Calculated properties

According to r2SCAN, intermetallic YPd2Al (P6_3/mmc, hexagonal) (at a pressure of 12 GPa) has a lattice constant a of 4.241 Å, a lattice constant c of 8.804 Å, a density of 7.961 g/cm³, a mean distance to the nearest neighbour of 2.629 Å, a shortest distance from Y to its first shell of neighbours of 2.864 Å and a longest distance from Y to its first shell of neighbours of 2.917 Å. Experimentally, YPd2Al (P63/mmc) at ambient pressure has a = 4.339, c = 9.105 Å (single crystal, single-crystal X-ray diffraction). At the r2SCAN+D3(BJ) level, InGaS3 (Cmc21) (-1.5% biaxial strain in the (010) plane) shows a lattice constant a of 3.706 Å, a lattice constant b of 19.46 Å, a lattice constant c of 6.062 Å, a density of 4.264 g/cm³, a mean distance to the nearest neighbour of 2.316 Å and a shortest distance from Ga to its first shell of neighbours of 2.216 Å. Measurements on InGaS3 (Cmc21) find a = 3.811, b = 19.06, c = 6.194 Å (on the paper's own axes). According to HSE06, Hg2Cd4Se2TeS3 (C2, monoclinic) (at a pressure of 6 GPa) has a lattice constant a of 5.933 Å, a lattice constant b of 17.60 Å, a lattice constant c of 5.920 Å, a density of 6.622 g/cm³, a mean distance to the nearest neighbour of 2.517 Å and a shortest distance from Cd to its first shell of neighbours of 2.478 Å. At the rVV10 level, W2MoS4Se2 (P-6m2) shows a lattice constant a of 3.255 Å, a lattice constant c of 19.59 Å, a density of 6.926 g/cm³ and a mean distance to the nearest neighbour of 2.483 Å. According to r2SCAN, gallium aluminum nitride (GaAl2N3) (P4/nmm, tetragonal) (at a pressure of 5 GPa) has a lattice constant a of 2.881 Å, a lattice constant c of 12.26 Å, a density of 5.409 g/cm³, a mean distance to the nearest neighbour of 2.003 Å, a shortest distance from N to its first shell of neighbours of 1.982 Å and a longest distance from N to its first shell of neighbours of 2.157 Å. According to r2SCAN, ordered Ba0.5Sr0.5O2 (Cmmm, orthorhombic) has a lattice constant a of 5.221 Å, a lattice constant b of 6.765 Å, a lattice constant c of 5.221 Å, a density of 5.204 g/cm³, a mean distance to the nearest neighbour of 1.870 Å and a mean distance from Sr to its 10 nearest neighbours of 2.699 Å. At the PBEsol level, gallium (Ga) (Cmcm, orthorhombic) shows a lattice constant a of 2.750 Å, a lattice constant c of 3.326 Å, a density of 6.369 g/cm³, a mean distance to the nearest neighbour of 2.699 Å, a shortest distance from Ga to its first shell of neighbours of 2.699 Å and a longest distance from Ga to its first shell of neighbours of 2.842 Å. As measured, Ga (Cmcm) has a = 2.9, b = 8.13, c = 3.17 Å (257 K, diffraction, on the paper's own axes). As measured, Ga (complex, Cmce) has a density of 5.91 g/cm³ (298 K). According to r2SCAN, lutetium pyrogermanate (Lu2Ge2O7) (C2/m, monoclinic) has a lattice constant a of 6.861 Å, a lattice constant b of 8.991 Å, a lattice constant c of 4.953 Å, a density of 6.756 g/cm³, a mean distance to the nearest neighbour of 1.827 Å and a β of the conventional cell of 102.4 °. At the r2SCAN level, fluorite cadmium(II) fluoride shows a lattice constant a of 5.403 Å, a density of 6.333 g/cm³, a mean distance to the nearest neighbour of 2.340 Å and a mean distance from Cd to its 8 nearest neighbours of 2.340 Å. Measurements on it find a = 5.388 Å and a density of 6.33 g/cm³ (298 K). At the r2SCAN level, intermetallic CuAuSn (I4/mmm, tetragonal) shows a lattice constant a of 4.120 Å, a lattice constant c of 12.79 Å, a density of 11.60 g/cm³, a mean distance to the nearest neighbour of 2.685 Å, a shortest distance from Cu to its first shell of neighbours of 2.655 Å and a longest distance from Cu to its first shell of neighbours of 2.913 Å. According to r2SCAN, Ba2N2Br (C2/c) (-0.8% uniaxial strain along [100]) has a lattice constant a of 15.96 Å, a lattice constant b of 4.396 Å, a lattice constant c of 7.243 Å, a density of 5.090 g/cm³, a mean distance to the nearest neighbour of 2.212 Å and a shortest distance from Br to its first shell of neighbours of 3.400 Å. At the HSE06 level, ZrNbO4F (P2221) shows a lattice constant a of 4.147 Å, a lattice constant b of 6.190 Å, a lattice constant c of 7.225 Å, a density of 4.784 g/cm³, a mean distance to the nearest neighbour of 1.932 Å and a mean distance from Nb to its 5 nearest neighbours of 1.930 Å. According to r2SCAN+rVV10, Al3GaN3Sb (P3m1, trigonal) has a lattice constant a of 3.098 Å, a lattice constant c of 13.90 Å, a density of 4.518 g/cm³ and a mean distance to the nearest neighbour of 2.007 Å. According to HSE06, ordered Cd0.5Zn0.5Se (Cm, monoclinic) has a lattice constant a of 13.86 Å, a lattice constant b of 4.169 Å, a lattice constant c of 7.283 Å, a density of 5.379 g/cm³, a mean distance to the nearest neighbour of 2.517 Å and a β of the conventional cell of 99.74 °. According to HSE06, CdZn2SeTe2 (Imm2) has a lattice constant a of 4.322 Å, a lattice constant b of 4.351 Å, a lattice constant c of 18.48 Å, a density of 5.518 g/cm³, a mean distance to the nearest neighbour of 2.615 Å and a mean distance from Cd to its 4 nearest neighbours of 2.738 Å. At the r2SCAN level, SrZrSi2O7 (C2) (-1% biaxial strain in the (001) plane) shows a lattice constant a of 6.964 Å, a lattice constant b of 8.671 Å, a lattice constant c of 4.729 Å, a density of 4.096 g/cm³, a mean distance to the nearest neighbour of 1.731 Å and a shortest distance from Zr to its first shell of neighbours of 2.048 Å.